When KLi4NbO5 (P-1) is measured, a = 8.169, b = 5.922, c = 5.897 Å (single crystal, X-ray diffraction, on the paper's own axes). DFT-PBEsol gives KLi4NbO5 (space group P-1) a unit-cell edge length a of 5.762 Å, a unit cell dimension b of 5.890 Å, a c of 8.177 Å, a ρ of 3.351 g/cm3, an average nearest-neighbor distance ⟨dNN⟩ of 1.985 Å and an average nearest-neighbor distance around Nb (CN = 5) of 1.960 Å. HSEsol gives Al2PAs (space group Pmn21) a calculated electronic band gap of 1.98 eV. DFT-PBEsol gives the (1 0 0) facet of Ca3Hg2 (space group P4/mbm, tetragonal) (8.4 Å slab) an E_vac − EF of 3.06 eV. RPBE gives MgCu2ZrC2 (space group P4/mmm, tetragonal) (remark: doubtful: it includes the strain energy of another functional's geometry) a formation enthalpy of 0.09 eV/atom.